Computed values

Task: estimate the DFT (r2SCAN) result for Zr3V3Ir2 in Pmm2.
Answer: density of states within about 0.2 eV of the Fermi energy 0.939 states/eV per atom

Task: estimate the hybrid DFT (HSE06) result for Ti<sub>2</sub>MnIr<sub>2</sub>NiAl<sub>2</sub> in P-4m2.
Answer: density of states within about 0.2 eV of the Fermi energy 0.257 states/eV per atom

Q: What does GAM give for TaW<sub>5</sub>Mo in Fmm2 (under biaxial strain of -1.5% in the (001) plane)?
A: The density of states within about 0.2 eV of the Fermi energy is 0.395 states/eV per atom.

Q: What does SOGGA11 give for Ca<sub>2</sub>NdRuO<sub>6</sub> in Fm-3m (in the unit cell of Ba<sub>2</sub>NdRuO<sub>6</sub>) (remark: doubtful)?
A: The density of states within about 0.2 eV of the Fermi energy is 1.088 states/eV per atom and the highest spin magnetic moment among all atomic sites is 2.326 Bohr magnetons.

Q: What does HSE12s give for Rh<sub>3</sub>Zn<sub>2</sub>Sb in P-3m1?
A: The density of states within about 0.2 eV of the Fermi energy is 0.309 states/eV per atom.

Q: What does DFT (PBEsol) give for FePt<sub>3</sub> in I4/mmm (under biaxial strain of -0.75% in the (001) plane)?
A: The density of states within about 0.2 eV of the Fermi energy is 1.113 states/eV per atom, the average band velocity magnitude at E<sub>F</sub> is 2.816 10⁵ m/s, the spin polarization near the Fermi level is -10.13 %, the highest spin magnetic moment among all atomic sites is 3.062 Bohr magnetons, the orbital magnetic moment μ<sub>L</sub> of the most magnetic species is 0.096 Bohr magnetons and the strain energy per atom is 1.560 meV/atom.
When unstrained FePt3 (Cu3Au type, Pm-3m) is measured, the ordered moment is 3.3 μB (for Fe, 0 K, saturation moment).

Task: estimate the SOGGA result for Ti3Cu4 in I4/mmm (-0.75% uniaxial strain along [110]).
Answer: density of states within about 0.2 eV of the Fermi energy 0.538 states/eV per atom, spin polarization near the Fermi level 2.87 % and highest spin magnetic moment among all atomic sites 0.250 Bohr magnetons
In the lab, unstrained Ti3Cu4 (I4/mmm) shows an ordered moment of 0.17 μB (single crystal, for Ti, 5 K, single-crystal neutron diffraction).

Task: estimate the DFT (PBEsol) result for Fe<sub>3</sub>Ir in P4/mmm (under biaxial strain of +3.6% in the (001) plane).
Answer: density of states within about 0.2 eV of the Fermi energy 0.805 states/eV per atom, average band velocity magnitude at E<sub>F</sub> 3.141 10⁵ m/s, spin polarization near the Fermi level -13.57 %, highest spin magnetic moment among all atomic sites 2.735 Bohr magnetons, strain energy per atom 25.20 meV/atom and average in-plane stress (σ<sub>xx</sub> + σ<sub>yy</sub>)/2 (tensile > 0) 8.754 GPa

Q: What does hybrid DFT (HSE06) give for Au<sub>2</sub>In<sub>2</sub>SnSb in R3m?
A: The density of states within about 0.2 eV of the Fermi energy is 0.315 states/eV per atom, the arithmetic mean of the Voigt and Reuss shear moduli is 13.81 GPa, the Hill Young's modulus E<sub>H</sub> is 38.89 GPa, the second-order elastic constant C<sub>11</sub> is 96.28 GPa, the second-order elastic constant C<sub>12</sub> is 61.34 GPa and the second-order elastic constant C<sub>13</sub> is 55.38 GPa.

Q: What does DFT (PBEsol) give for InSnTe<sub>2</sub> in P4/mmm?
A: The density of states within about 0.2 eV of the Fermi energy is 0.422 states/eV per atom and the average band velocity magnitude at E<sub>F</sub> is 6.058 10⁵ m/s.

Q: What does DFT (r2SCAN) give for V6PdGa in Pm-3 (on the lattice of Cr6PdGa) (remark: doubtful: a missing or small moment may come from starting with too little spin, or none)?
A: The density of states within about 0.2 eV of the Fermi energy is 1.474 states/eV per atom.

Task: estimate the DFT (r2SCAN) result for Ti<sub>4</sub>N<sub>3</sub>O in Cmmm.
Answer: density of states within about 0.2 eV of the Fermi energy 0.381 states/eV per atom

Task: estimate the DFT (LDA) result for Ag<sub>4</sub>Cu<sub>3</sub>Al in I4/mmm (+1.2% uniaxial deformation along [001]).
Answer: density of states within about 0.2 eV of the Fermi energy 0.287 states/eV per atom

Task: estimate the DFT (LDA) result for B2 neptunium monotelluride.
Answer: density of states within about 0.2 eV of the Fermi energy 3.393 states/eV per atom, average band velocity magnitude at E<sub>F</sub> 1.148 10⁵ m/s, spin polarization near the Fermi level 85.39 % and highest spin magnetic moment among all atomic sites 3.941 Bohr magnetons

Task: estimate the hybrid DFT (HSE06) result for rutile tungsten(IV) oxide in P4<sub>2</sub>/mnm.
Answer: density of states within about 0.2 eV of the Fermi energy 0.149 states/eV per atom

Q: What does DFT (r2SCAN) give for MoWO5 in Amm2?
A: The density of states within about 0.2 eV of the Fermi energy is 0.298 states/eV per atom.